crystal  space group  system  theory  remark  result  measured
CrCo3  I4/mmm  -  PBEsol  doubtful  total magnetic moment per atom 0.4 Bohr magnetons per atom  -
MnTe  F-43m  -1.5% biaxial strain in the (111) plane  r²SCAN  -  average volume per atom 32 Å3/atom  unstrained MnTe (P63/mmc): volume = 24.89 Å³/atom (diffraction)
CaSnCl6  P312  -  HSE06  -  calculated Eg 3.9 eV  -
ordered CdSe0.5Te0.5  P3m1  -  PET-MAD-S 1.6+D3(BJ) (machine-learned potential)  -  Debye temperature from elastic constants 135.0 K  -
Pt2In  P6_3/mmc  at a pressure of 10 GPa  PBEsol  -  calculated Eg 0.0 eV  -
LaCoRhPt3  Imma  -  PBEsol  not the ground state; doubtful: two programs disagree under PBEsol  total magnetic moment per atom 0.2 Bohr magnetons per atom  -
Y2ScBiS6  C2/m  -  r²SCAN  doubtful: it includes the strain energy of another functional's geometry  formation enthalpy -1.8 eV atom⁻¹  -
Pd3Sn  Fm-3m  -  MACE-MPA-0 (machine-learned potential)  -  formation enthalpy -0.5 eV atom⁻¹  -
Ba4Hf3TiO11  P4mm  -  r²SCAN  -  density of electronic states g(E) within roughly 0.4 eV on either side of the Fermi level 0.236 states/eV per atom  -
Fe4Ti3Si  Im-3m  at a pressure of 5 GPa  mBEEF  -  average volume per atom 12 Å3/atom  -
Ba4Al6O12Se  I-43m  -  WC  doubtful: it includes the strain energy of another functional's geometry  formation enthalpy -3.0 eV atom⁻¹  -
IFCl2  P-1  -  rVV10  -  lowest ω_opt(Γ) (< 0 if imaginary) 40.81 cm-1  -
Ir2RhTe8  P-1  -  vdW-DF2  -  average volume per atom 30 Å3/atom  -
ordered In0.25Al0.75P  Amm2  (100) biaxial strain, ε = -2%  r2SCAN0  -  calculated Eg 2.9 eV  -
ZnWSe4  Cc  -  PET-OMAD-S (machine-learned potential)  -  formation enthalpy -0.2 eV atom⁻¹  -
CaScMn2Ge2  P-3m1  -  r2SCAN-L  doubtful: it includes the strain energy of another functional's geometry  formation enthalpy -0.5 eV atom⁻¹  -
vacancy-ordered double perovskite Rb2SeBr6  Fm-3m  +2.4% uniaxial strain along [111]  r²SCAN  doubtful  hole eff. mass (directional harmonic avg.) 1.152 m₀  -
zinc selenide  P6_3/mmc  -  rev-vdW-DF2  -  formation enthalpy -0.4 eV atom⁻¹  ZnSe (F-43m): formation enthalpy = -170.3 kJ/mol
Ca3FeRuSe8  R3m  -  r²SCAN  -  formation enthalpy -0.8 eV atom⁻¹  -
Na2AgAuTe2  P-6m2  -  HSE06  -  lowest ω_opt(Γ) (< 0 if imaginary) 10.28 cm-1  -
CoVO4  Cmmm  (100) biaxial strain, ε = -1%  MS2  -  density of electronic states g(E) within roughly 0.2 eV on either side of the Fermi level 0.282 states/eV per atom  -
MoGa  I4_1/amd  -  WC  -  density of electronic states g(E) within roughly 0.2 eV on either side of the Fermi level 0.633 states/eV per atom  -
SrMg5P4  P-3m1  applied [11-20]–[0001] shear of +1.5%  GLLB-SC  -  calculated direct band gap 3.313 eV  -
cyclododecasulfur (sulfur)  -  at a pressure of 3 GPa  r2SCAN+D3(BJ)  -  average volume per atom 22 Å3/atom  S (Pnnm) at ambient pressure: volume = 26.05 Å³/atom (diffraction)